Computed values

- Y2Ir (space group Pnma, No. 62): r2SCAN volume 24 Å³ per atom
- ScSbTe3 (space group Pnma, No. 62): r2SCAN volume 34 Å³ per atom
- FeZn (space group P4/nmm, No. 129): r2SCAN volume 13 Å³ per atom
- hafnium triselenide (HfSe3) (space group P2_1/m, No. 11): rev-vdW-DF2 volume 23 Å³ per atom
- Zr3Si2 (space group P4/mbm, No. 127): revTPSS volume 18 Å³ per atom
- Sr3SbBr3 (space group Pm-3m, No. 221): r2SCAN volume 38 Å³ per atom
- KScSiO4 (space group P31c, No. 159): r2SCAN volume 17 Å³ per atom
- bismuth scandate (BiScO3) (space group R3c, No. 161): HSE06 volume 14 Å³ per atom; vs measured: BiScO3 (C2): volume = 13.73 Å³/atom (diffraction)
- ZrNi3Ga2 (space group P63/mmc): r2SCAN volume 14 Å³ per atom
- Ca2IrO5 (space group Pnma, No. 62): r2SCAN+rVV10 volume 12 Å³ per atom
- Na3BS3 (space group C2/c): r2SCAN+rVV10 volume 20 Å³ per atom; vs measured: volume = 20.90 Å³/atom (diffraction)
- LiCaNi2As2 (space group P-3m1, No. 164): r2SCAN volume 16 Å³ per atom
- ZrSnO4 (space group P2/c, No. 13): HSE06 volume 12 Å³ per atom
- SbSe (space group P-3m1, No. 164): optB86b-vdW volume 28 Å³ per atom
- AcGaO3 (space group R-3c, No. 167): r2SCAN volume 12 Å³ per atom
- Cu2GeTeS2 (space group Imm2, No. 44): r2SCAN volume 21 Å³ per atom
- Cu2HgSiSeS3 (space group Cm, No. 8): r2SCAN volume 20 Å³ per atom
- CaMo2O4 (space group I4_1/amd, No. 141): r2SCAN+U volume 14 Å³ per atom
- ScCu4Sn (space group F-43m, No. 216): r2SCAN volume 15 Å³ per atom
- Hf2ZnAl3 (space group R-3m): r2SCAN volume 17 Å³ per atom
- Lu2Co3Ru (space group P6_3/mmc, No. 194): r2SCAN volume 15 Å³ per atom
- ScAsTe (space group Pnma, No. 62): r2SCAN+D4 volume 22 Å³ per atom
- GdUSe4 (space group Imm2, No. 44): r2SCAN volume 25 Å³ per atom
- CeNi6Zn6 (space group Immm, No. 71): r2SCAN volume 13 Å³ per atom
- PaCF (space group R-3m, No. 166): r2SCAN volume 15 Å³ per atom
- BaSrMgTeO6 (space group F-43m): r2SCANh volume 13 Å³ per atom
- defect chalcopyrite HgGa2Te4 (space group I-4): r2SCAN+rVV10 volume 32 Å³ per atom
- HfIrSn (space group P-62m): r2SCAN volume 19 Å³ per atom
- V6FeNi (space group Pm-3, No. 200): r2SCAN volume 12 Å³ per atom
- LiCuPO4 (space group I-4, No. 82): r2SCAN+U volume 11 Å³ per atom
- CaPbSe2 (space group P4/mmm, No. 123): r2SCAN+rVV10 volume 28 Å³ per atom
- Li2IrSn (space group F-43m): r2SCAN+rVV10 volume 15 Å³ per atom